Simulation summary

formula  symmetry  system  functional  remark  highest zone-center phonon [cm-1]  observed
ScPt2  Fd-3m, #227  -  DFT-PBEsol  without LO-TO splitting  269  -
sphalerite-type cadmium(II) telluride  -  under biaxial strain of +2% in the (001) plane  Stillinger-Weber (force field)  without LO-TO splitting  168  unstrained CdTe (F-43m): highest zone-centre phonon = 141 cm⁻¹ (Raman scattering)
L12 scandium trialuminide  Pm-3m, #221  -  DFT-PBEsol  without LO-TO splitting  338  -
PbMgSeTe  R3m, #160  -  PET-OMAD-S (machine-learned potential)  without LO-TO splitting  198  -
wurtzite MgSe  P63mc  -  DFT-PBEsol  without LO-TO splitting  289  -
tetragonal titanium(II) hydride  -  under 6 GPa pressure  DFT-PBEsol  without LO-TO splitting  1426  -
RuCoSi  F-43m  -  PET-OMat-S (machine-learned potential)  without LO-TO splitting  290  -
rock salt strontium monoxide  -  -  DFT (LDA)  without LO-TO splitting  218  highest zone-centre phonon = 224 cm⁻¹